Task: estimate the DFT (r2SCAN) result for Eu₂Zn₂GeSn (P6̄m2) (remark: doubtful: it relaxed to a cell whose proportions differ from the given one's by over 8%).
Answer: volume 25 Å³ per atom

Q: What does HSEsol+SOC give for Ru₃PtNiAl₅ (P4mm) (sheared by +1.5% between the [001] and [100] axes)?
A: The calculated band gap is 0.0 eV.

As measured, unstrained GaN (P63mc) has a volume of 11.52 Å³/atom (diffraction).
Q: What does DFT (PBEsol) give for zinc-blende GaN (F-43m) (-1.6% uniaxial strain along [110])?
A: The volume is 11 Å³ per atom.

Task: estimate the revTPSS result for cubic double perovskite Ba₂BiTaO₆.
Answer: volume 16 Å³ per atom